With DFT (r2SCAN), we obtain for CaEuAuN (space group No. 63) a ρ of 8.22 g/cc, an energy above the convex hull of competing phases of -15 meV per atom, an E_coh per atom of 4.11 eV/atom and a density of states at the Fermi level of 0.58 per eV per atom.
With DFT (r2SCAN), we obtain for ArTl₂PdF₆ (space group No. 139) a volume of 20.2 Å^3/atom.
With optB86b-vdW, we obtain for HoScO₃ (space group No. 63) a formation energy from the elements of -3.75 eV/atom.
Calculations on Ag₅SbTe₄ (space group No. 36) with r2SCAN+rVV10 yield a formation energy from the elements of -0.06 eV/atom.
Calculations on dreyerite (BiVO₄) with r2SCAN+rVV10 yield a volume of 14.2 Å^3/atom. Measurements on it find a volume of 14.63 Å³/atom (diffraction).
Calculations on Re₂SiAs₂ (space group No. 116) with hybrid DFT (HSE06) yield a theoretical bandgap of 0.88 eV.
With DFT (r2SCAN), we obtain for Mn2FeO4 (space group C2/c) a formation energy from the elements of -1.93 eV/atom.
With DFT (r2SCAN), we obtain for a Ti₃NbAl₂(1 1 0) slab (space group No. 139) a γ_surf of 2.25 J/m².